Compound	Space group	Case	experimental value	Theory	Remark	Calculated direct band gap [eV]
rhombohedral InScO3	R3c, rhombohedral	-	-	HSE06 hybrid DFT	-	4.426
rhombohedral SnGeSb4Te8	R-3m, rhombohedral	-	-	HSE06 hybrid DFT	-	0.380
RbAuSe	Cmcm	+4.5% biaxial strain in the (001) plane	-	GW (G₀W₀@PBE)	-	3.163
GeSiO4	Cmmm	+3% biaxial strain in the (001) plane, other dimensions held	-	PBE0@PBE	-	5.129
Ge4SSe3	Pm	at 6 GPa	-	DFT-LDA	doubtful: the gap is so narrow that the bands may be crossed or inverted	0.651
TlSe-type thallium indium disulfide	-	strained +3% in shear between [001] and [100]	unstrained TlInS2 (layered, C2/c): smallest direct gap = 2.58 eV (10 K, absorption and reflection spectroscopy)	HSE06@PBE	-	1.431
Ga5P4Sb	I-4	-	-	RPBE	-	1.738
hexagonal InGaS2	P-6m2, hexagonal	-	-	GW (G₀W₀@PBE)	-	1.889